## Pb2SSe in P4/nmm
rev-vdW-DF2 results
computed E_g (direct): 0.327 eV
experimental value: PbS0.5Se0.5 (alloy, Fm-3m): band gap = 0.33 eV (300 K)

## CaHgPH in R-3m
HSE06 results
computed E_g (direct): 1.447 eV
directional harmonic mean hole mass ⟨1/m_h*⟩⁻¹: 0.191 m0

## C8H7BrS2 in P-1
DD-r2SCANH results
computed E_g (direct): 3.354 eV

## chalcopyrite magnesium silicon phosphide, -3% [110] uniaxial strain
HSE06 results
computed E_g (direct): 2.129 eV
directional harmonic mean hole mass ⟨1/m_h*⟩⁻¹: 0.381 m0
energy relative to the unstrained structure: 5.398 meV per atom
uniaxial stress (+ tensile, − compressive): -2.791 GPa
experimental value: unstrained MgSiP2 (chalcopyrite, I-42d): band gap = 2.34 eV (UV-vis-NIR transmittance)

## Pt5S8Se2 in P-3m1, at p = 2 GPa
HSE06+D3 results
computed E_g (direct): 1.256 eV

## PbAl2SnO6 in Amm2
TASK results
computed E_g (direct): 2.714 eV

## potassium hexafluoroaluminate in Fm-3m, ε_biax = -2% in the (001) plane
GW (G₀W₀@r2SCAN) results
computed E_g (direct): 10.74 eV

## La6UO12 in R-3, +1.5% biaxial strain in the (0001) plane
HSE06 results
computed E_g (direct): 3.748 eV
directional harmonic mean hole mass ⟨1/m_h*⟩⁻¹: 3.130 m0

## C2H7NS in Cc
rVV10 results
computed E_g (direct): 3.506 eV

## LuGaCl6 in C2
HSE06+D3 results
computed E_g (direct): 5.131 eV
median optical transition energy: 10.54 eV

## BaMg2Si2O7 in C2/c
HSE06 results
computed E_g (direct): 6.508 eV

## Sr2ZrTiO6 in P4/mmm
DD-r2SCANH results
computed E_g (direct): 4.193 eV
median optical transition energy: 9.617 eV